DFT results

* chromium sulfide bromide [Pmmn]: r²SCAN+rVV10 fit to orders spin-wave bandwidth from exchange constants fitted to magnetic orderings 81 meV, θ_CW (fit to energies of magnetic configurations) 330 K, T_C^MFA (total-energy mapping) 330 K; vs measured: highest magnon energy 45 meV (roughly, by inelastic neutron scattering, on single crystals)
* MgZnS2 [Pna21], wavelength: 2090: at 2090 nm, r²SCAN carried to HSE06's gap by Miller's rule max. d_eff (phase-matched, λ = 2090 nm) 0.27 pm/V, d_eff²/n³ for phase-matched SHG at 2090 nm 0.01 pm²/V², powder SHG coefficient at 2090 nm 1.70 pm/V, largest nonlinear optical coefficient d at 2090 nm with all waves polarised in the same direction 3.10 pm/V
* Al2B2Mn2Mo2Zn [Cmmm]: DFT-r2SCAN largest local moment 3.46 Bohr magnetons, J_s 0.00 T, modulus of the electron spin polarization P(E_F) 0.00 %, lowest energy among non-FM spin configurations, referenced to FM -36 meV per magnetic atom
* Hf4Tc3W7Zn2 [P4/mmm]: DFT-r2SCAN G 100 GPa, Young's modulus of elasticity 258 GPa